DFT results

| Formula | Space group | Case | Functional | Result | lab value |
|---|---|---|---|---|---|
| intermetallic Mg<sub>2</sub>HgIn | No. 139 | - | DFT-r2SCAN | mean atomic volume 22 Å³ per atom | - |
| ordered Mg<sub>0.5</sub>Cd<sub>0.5</sub>Ag | No. 225 | - | phonons alone in r2SCAN, at 300 K | electron MFP at room temperature from r²SCAN 21.9 nm | - |
| Hf<sub>5</sub>H<sub>3</sub> (hafnium hydride) | No. 166 | - | DFT-PBEsol | net magnetic moment μ 0.0 Bohr magnetons per atom | - |
| NaCaSb (sodium calcium antimonide) | No. 62 | - | DFT-r2SCAN | mean atomic volume 29 Å³ per atom | - |
| CsAgZrSe<sub>3</sub> (cesium silver zirconium selenide) | No. 63 | - | r2SCAN+rVV10 | net magnetic moment μ 0.0 Bohr magnetons per atom | - |
| SbPSO<sub>7</sub> | No. 1 | - | DFT-r2SCAN | net magnetic moment μ 0.0 Bohr magnetons per atom | - |
| SrO (strontium oxide) | No. 194 | - | DFT-r2SCAN | calculated density 4.24 g/cc; E<sub>coh</sub> 5.21 eV atom⁻¹ | SrO (Fm-3m): cohesive energy = 5.2 eV per atom (atomization enthalpy at 298 K, from measured heats, thermochemical cycle); SrO (rock-salt, Fm-3m): density = 5.1 g/cm³ |
| MgZn2O3 | P-3m1 | temperature: 300, carriers: electrons, doping: 19 | DFT-r2SCAN | μ<sub>e</sub> (AMSET, 300 K, second-best axis) 210 cm²/Vs; ratio of POP to total scattering rate for electrons in the pristine crystal at room temperature 97 %; electron POP scattering rate at room temperature (undoped crystal) 29.4 per ps; AMSET carrier mobility at an n-type doping level of 10¹⁹ cm⁻³ and T = 300 K 179 cm²/Vs; σ (AMSET, n<sub>e</sub> = 10¹⁹ cm⁻³, T = 300 K) 287 S/cm; peak dimensionless figure of merit for electron carriers at room temperature with an assumed phonon thermal conductivity κ<sub>ph</sub> 0.10 | - |
| K<sub>2</sub>PbGeH<sub>6</sub> | No. 6 | - | r2SCAN+rVV10 | net magnetic moment μ 0.0 Bohr magnetons per atom | - |
| K<sub>2</sub>MnP<sub>2</sub> (potassium manganese phosphide) | No. 72 | - | DFT-r2SCAN | calculated density 2.34 g/cc; energy relative to the most stable decomposition products 123 meV per atom; E<sub>coh</sub> 2.86 eV atom⁻¹; D(E<sub>F</sub>) 0.19 per eV per atom | - |
| Cs<sub>2</sub>Nb<sub>2</sub>OSe<sub>5</sub> | No. 4 | - | DD-r2SCANH with spin-orbit coupling | theoretical bandgap energy 2.0 eV | - |
| SnNCl | No. 59 | - | DFT-r2SCAN | m<sub>e</sub>* 0.28 m0 | - |
| intermetallic Ca<sub>3</sub>Pd | No. 63 | - | DFT-r2SCAN | theoretical bandgap energy 0.0 eV | - |
| rhombohedral SbI<sub>3</sub> | No. 148 | - | r2SCAN+rVV10 | frequency of the lowest Γ-point optical mode 38 cm^-1; ω<sub>max</sub>(Γ) with LO–TO splitting 180 cm^-1; mean polar phonon frequency 87 cm^-1 | - |
| ScBr<sub>3</sub> (scandium bromide) | No. 148 | - | TASK | theoretical TASK band gap indirectness (E<sub>dir</sub> − E<sub>g</sub>) 0.12 eV | - |
| AlGeS<sub>3</sub> | No. 148 | - | r2SCAN+rVV10 | enthalpy of formation -0.8 eV atom⁻¹ | - |
| RaAl<sub>6</sub>Ge<sub>2</sub> (radium aluminum germanide) | No. 139 | - | DFT-r2SCAN | electron-phonon resistivity at 300 K 16 micro-ohm cm | - |
| LiNbO3-type MgTiO3 | R3c | - | r2SCAN+rVV10 | theoretical bandgap energy 3.9 eV | MgTiO3 (R-3): band gap = 3.7 eV (298 K) |
| ZnF<sub>2</sub> (zinc fluoride) | No. 225 | - | r2SCAN+U | calculated density 5.54 g/cc | ZnF2 (tetragonal, P42/mnm): density = 4.84 g/cm³ |
| Zr<sub>2</sub>TiGeO<sub>8</sub> | No. 35 | - | DFT-r2SCAN | theoretical E<sub>g</sub>^dir 2.63 eV | - |
| BiIBr2 | C2/m | - | r2SCAN+D4, averaged at 300 K | avg. m<sub>h</sub>* 1.36 m0 | - |
| BSeBr | No. 9 | - | DFT-HSE06 | theoretical bandgap energy 2.8 eV | - |
| BaPbF6 | R-3 | - | DFT-PBEsol | mean atomic volume 15 Å³ per atom | BaPbF6 (R-3m): volume = 15.08 Å³/atom (diffraction) |
| HfTiSe<sub>2</sub>S<sub>4</sub> | No. 6 | - | r2SCAN+D4, averaged at 300 K | avg. m<sub>h</sub>* 1.14 m0 | - |
| BaLaCd<sub>2</sub>Ge<sub>2</sub> (barium lanthanum cadmium germanide) | No. 164 | - | DFT-r2SCAN | calculated density 6.35 g/cc; energy relative to the most stable decomposition products 35 meV per atom; E<sub>coh</sub> 3.25 eV atom⁻¹; D(E<sub>F</sub>) 0.57 per eV per atom | - |
| Mo<sub>2</sub>Ga<sub>3</sub>B<sub>2</sub> (molybdenum gallium boride) | No. 65 | - | DFT-r2SCAN | theoretical bandgap energy 0.0 eV | - |
| NaAlSnSe<sub>4</sub> (sodium aluminum tin selenide) | No. 82 | - | r2SCAN+rVV10 | net magnetic moment μ 0.0 Bohr magnetons per atom | - |
| intermetallic CaCuBi | No. 194 | - | DFT-r2SCAN | net magnetic moment μ 0.0 Bohr magnetons per atom | - |
| Zr<sub>4</sub>SnN<sub>2</sub>S | No. 187 | - | DFT-r2SCAN | mean atomic volume 16 Å³ per atom | - |
| Ba3Sc2O6 | I4/mmm | - | r2SCAN, of the electrons alone, at long wavelengths | n 1.997; Δn 0.012 | - |
| Tl<sub>2</sub>HfF<sub>6</sub> (thallium hafnium fluoride) | No. 216 | - | DFT-HSE06 | theoretical E<sub>g</sub>^dir 5.22 eV | - |
| LaNiP (lanthanum nickel phosphide) | No. 187 | - | r2SCAN+rVV10 | mean atomic volume 19 Å³ per atom | - |